Computed values

Hf₆Si₂P [P6̄2m] was studied in PET-OMat-S (machine-learned potential), where its bulk modulus B equals 142 GPa.
Within HSE06, the (112̄0) surface of LiCaGaF₆ [P312] (10.2 Å slab) is found to have a ⟨d_NN⟩ of 1.892 Å, a distance between the top and bottom atomic planes of the slab of 9.677 Å and a min. internuclear distance of 1.745 Å.
Within N12, Sr₃Ga₃Si₂SbO₁₄ [P321] (remark: doubtful: it includes the strain energy of another functional's geometry) is found to have an E_f of -2.5 eV/atom.
Within HSE06, the F_O defect in Cs₂IrOCl₅ [Cmcm] (1 out of 4) is found to have a calculated E_gap (HOMO-LUMO) of 1.697 eV, a net magnetic moment of the simulation cell (spin only) of 7 μB and a maximum spin magnetic moment on a single atom of 0.883 μB.
The (112̄0) surface of PtFeO₂ [R3̄m] (6.9 Å slab) was studied in WC, where its net magnetization equals 0.9 μB/atom.
Within PET-OMAD-S (machine-learned potential), BaAgAsTe₃ [P2₁/m] (remark: without LO-TO splitting) is found to have a highest Γ-point phonon frequency of 168 cm⁻¹.
The (010) surface of AuZn₅ [P2₁/m] (12.0 Å slab) was studied in AM05 (remark: doubtful), where its density of states within about 0.2 eV of the Fermi energy equals 0.261 states/eV per atom.
Within MACE-MPA-0 (machine-learned potential), Hf₂Zr₂NbN₅ [I4mm] is found to have a VRH shear modulus G of 117.0 GPa, a Young's modulus (Voigt–Reuss–Hill average) of 307.0 GPa, a C11 of 435.2 GPa, a C12 of 241.3 GPa, a C13 of 157.6 GPa and a C33 of 470.8 GPa.
ScZrTaO₆ [P4₂nm] was studied in LDA (remark: doubtful: it includes the strain energy of another functional's geometry), where its E_f equals -3.6 eV/atom.
Within SOGGA, the In_Si defect in SrPt₃Si₂ [P6/mmm] (1 out of 12) (remark: doubtful: it includes the strain energy of another functional's geometry) is found to have a substitution energy E_sub of 0.8 eV.
Pd₃Ag₄ [Immm] was studied in r²SCAN, where its mean atomic volume equals 16 Å3/atom.
PdAuCu₄Al₆ [I4/mmm] was studied in LDA (remark: doubtful: it includes the strain energy of another functional's geometry), where its mixing energy relative to PdCu₂Al₃ and AuCu₂Al₃ in the P4/mmm structure equals 1.430 meV per atom.
Sr₂Au₄ZnAl₃ [P4̄m2] was studied in PBEsol, where its density of states within about 0.4 eV of the Fermi energy equals 0.499 states/eV per atom, its VRH shear modulus G equals 15.64 GPa, its Young's modulus (Voigt–Reuss–Hill average) equals 44.00 GPa, its C11 equals 109.6 GPa, its C12 equals 44.22 GPa and its C13 equals 81.13 GPa.
Within HSE06, Ca₃Al₂Si₂ [Immm] (remark: doubtful: it includes the strain energy of another functional's geometry) is found to have an E_f of -0.4 eV/atom.
The Br_Te defect in tetradymite (Bi₂Te₂S) [R3̄m] (1 out of 14) was studied in r2SCAN+D3(BJ), where its calculated largest energy gap near the Fermi level equals 0.539 eV and its calculated E_gap (HOMO-LUMO) equals 0.000 eV. When undoped Bi2Te2S (R-3m) is measured, the band gap is 0.22 eV (polycrystal, from the Seebeck coefficient against temperature).
The (001) surface of RbSbO₂ [C2/c] (9.3 Å slab) was studied in HSE12s+SOC, where its EA equals 1.6 eV.